DFT results

compound  symmetry  theory  remark  result  expt.
benitoite-type BaO9Si3Ti  -  BEEF-vdW  -  unit-cell edge length a 6.731 Å; cell length c 9.876 Å  a = 6.643, c = 9.757 Å (benitoite)
bismuth iron molybdate (Bi3FeMo2O12)  C2/c  DFT (PBEsol)  -  unit-cell edge length a 16.843 Å; lattice constant b 11.582 Å; cell length c 5.268 Å; β 107.83 degrees  -
EuLiPSe4  Ama2  r2SCAN meta-GGA  -  unit-cell edge length a 9.789 Å; lattice constant b 9.900 Å; cell length c 7.430 Å  a = 10.559, b = 10.415, c = 6.492 Å (crystal structure refinement, on the paper's own axes)
Ag2O2Pd  Immm  LAK  -  unit-cell edge length a 3.086 Å; lattice constant b 4.623 Å; cell length c 10.272 Å  a = 3.008, b = 4.555, c = 9.898 Å (diffraction, on the paper's own axes)
NaBH4  P42/nmc  RPBE  -  unit-cell edge length a 4.509 Å; cell length c 6.027 Å  a = 4.332, c = 5.869 Å (10 K, neutron powder diffraction)
ilmenite nickel titanium trioxide  -  revPBE+D3  D3 may have made this false  unit-cell edge length a 5.043 Å; cell length c 13.700 Å  a = 5.032, c = 13.792 Å (ilmenite)
perovskite YbFO  -  PBE0  -  unit-cell edge length a 5.549 Å; lattice constant b 7.587 Å; cell length c 5.228 Å  a = 5.557, b = 7.57, c = 5.233 Å (diffraction, on the paper's own axes)
γ-CuI  F-43m  rVV10  -  unit-cell edge length a 6.100 Å  a = 6.051 Å (marshite, sphalerite type, 299 K, X-ray diffraction)